We ran r2SCAN on neutral V_Si (next to 4 Ge) in Ge2Si (space group P-1, triclinic) (cell size N_atoms = 24) and found that its mean outward shift of the defect site's first shell of neighbours is -0.125 Å and its largest shift of a host atom is 0.352 Å.
When the (110) surface plane of clausthalite (lead(II) selenide) (10.9 Å thick layer) is calculated with PBEsol, the electron affinity is 4.45 eV. Experiment gives PbSe (Fm-3m) an electron affinity of 4.2 eV.
We ran PET-OMat-S (machine-learned potential) on the (001) surface of rock-salt MnO (space group Fm-3m) (13.0 Å film) (remark: not the ground state) and found that its surface energy is 0.54 J/m2.
When TiNbSi2 (space group Immm, orthorhombic) is calculated with PW91, the density of states within about 0.2 eV of the Fermi level is 0.483 states/eV per atom and the mean Fermi velocity is 5.363 10⁵ m/s.
When the (11-20) KO3Br surface (space group R3m, rhombohedral) (14.8 Å thick layer) is calculated with r2SCAN, the electron affinity is 2.25 eV.
We ran revPBE on Zn_Al in aluminium tantalate (space group I4_1md, tetragonal) (on 1 of 6 sublattice sites) and found that its calculated widest gap near the Fermi level is 2.721 eV and its calculated gap between filled and empty levels is 0.000 eV.
When As_Ge (next to 2 Si and 2 Sn) in SnSi3Ge4 (space group Amm2, orthorhombic) (on 1 of 16 sublattice sites) is calculated with PBE (remark: doubtful), the substitution energy is 0.15 eV.
When an isolated sheet of α-molybdic oxide (1 layer thick) is calculated with LDA, the calculated smallest direct gap is 2.276 eV. When MoO3 (orthorhombic alpha-MoO3, Pnma) is measured, the smallest direct gap is 3.2 eV (nanostructure, diffuse reflectance spectroscopy).